HSE06 predicts that Ba4Ti3O10 (Fmm2) has a calculated lowest direct bandgap of 4.12 eV and a calculated energy gap including spin-orbit interaction of 3.87 eV.
HSE06 predicts that Ba4Zn3GeF16 (P1) has a calculated lowest direct bandgap of 5.93 eV.
HSEsol gives InGaTeO6 (P321) a calculated lowest direct bandgap of 3.29 eV, a calculated energy gap including spin-orbit interaction of 3.29 eV, a D_calc of 6.90 g/cm^3 and an energy above the lowest-energy combination of other phases of 19 meV per atom.
HSE06 gives Ca5Ga6O14 (Cm) a calculated lowest direct bandgap of 4.82 eV.
r2SCAN predicts that Ti3Ni3Sb4 (I-43d) has a calculated lowest direct bandgap of 0.56 eV.
HSE06 predicts that NaY3GeS3 (I4132) has a calculated lowest direct bandgap of 0.43 eV and a calculated energy gap including spin-orbit interaction of 0.35 eV.
HSE06 predicts that BAs3N (P312) has a calculated lowest direct bandgap of 1.58 eV and a calculated energy gap including spin-orbit interaction of 1.43 eV.
HSE06 predicts that rubidium peroxide (Immm) has a calculated lowest direct bandgap of 3.48 eV and a calculated energy gap including spin-orbit interaction of 3.40 eV.
HSE06 gives BaGe2Se5 (Fd-3m) a calculated lowest direct bandgap of 2.36 eV and a calculated energy gap including spin-orbit interaction of 2.35 eV.
HSE06 gives Rb2CaHfO4 (P2/c) a calculated lowest direct bandgap of 5.33 eV.
HSE06 gives Rb2CaSe2 (Ibam) a calculated lowest direct bandgap of 3.47 eV and a calculated energy gap including spin-orbit interaction of 3.07 eV.
HSE06 predicts that beta-InSe (P63/mmc) has a calculated lowest direct bandgap of 1.09 eV and a calculated energy gap including spin-orbit interaction of 1.06 eV. Experimentally, InSe (P63/mmc) has a band gap of 1.28 eV and a band gap of 1.34 eV (as the energy of the lowest free exciton, at 17 K, by optical absorption, on a single crystal).